Simulation summary

formula; space group; case; functional; result; experiment
LuAlO3; R32; P substituting for O (next to 2 Al and 2 Lu), 16.7% P; LAK; "net spin magnetic moment per cell 1 μ_B; maximum site-projected spin moment 0.361 μ_B"; -
(100) In5As3Sb2 surface; Imm2; 9.0 Å film; revPBE; calculated E_g^dir 0.787 eV; InAs0.6Sb0.4 (random alloy without CuPt ordering, F-43m): band gap 0.12 eV (film, 13 K, photoluminescence)